According to PBEsol, the (111) face of L12 Ir₃Zr (space group Pm3̄m) (9.2 Å slab) has a work function of 5.04 eV.
According to r2SCAN, the (001) face of W₂VSi₆ (space group Immm) (19.0 Å slab) has a work function of 4.90 eV.
At the r2SCAN level, the (010) face of Mo₂WNb (space group Cmm2) (4.5 Å slab) shows a work function of 4.51 eV.
According to PBEsol, the (100) surface of LiIr3 (space group Imm2) (6.7 Å film) has a work function of 4.48 eV.
According to PBEsol, the (010) surface of FeCoNi (space group Imm2) (7.0 Å film) has a work function of 4.74 eV.
At the PBE+D3(BJ) level, a freestanding sheet of zirconium(I) chloride (space group R3̄m) (2 ML) shows a work function of 3.83 eV.
According to LDA, a freestanding sheet of SnTaSe₄ (space group P2/m) (2 ML) has a work function of 5.60 eV.
At the PBE level, the (100) face of FeB-type zirconium monosilicide (7.0 Å slab) shows a work function of 2.73 eV.
According to PBE, the (112̄0) face of NbTaC (space group P3m1) (7.8 Å slab) has a work function of 3.49 eV.
At the PBEsol level, the (110) face of CoFeB (space group Fmmm) (5.3 Å slab) shows a work function of 4.53 eV.
As measured, the (0001) surface of Ru (P63/mmc) has a work function of 5.4 eV ((0001) face). At the r2SCAN level, the (0001) face of hexagonal close-packed elemental ruthenium (12.9 Å slab) shows a work function of 5.00 eV.
At the PBEsol level, the (001) face of NbTi₂CN₂ (space group Immm) (4.6 Å slab) shows a work function of 3.13 eV.
At the optB86b-vdW level, a freestanding sheet of ordered W₀.₅Mo₀.₅Te₂ (space group Pmn2₁) (1 ML) shows a work function of 4.60 eV.
At the PBE level, a (001) film of TiSi2 (about 7 Å thick, with Al for the outermost Si) shows a work function of 4.44 eV.
According to PBE+D3(BJ), the (111) face of delta′-Al₃Li (11.6 Å slab) has a work function of 3.97 eV.
Experiment gives BaCu (P63/mmc) a work function of 2.5 eV. According to PBE, the (10-10) surface of BaCu (space group P63/mmc) (7.7 Å film) has a work function of 2.69 eV.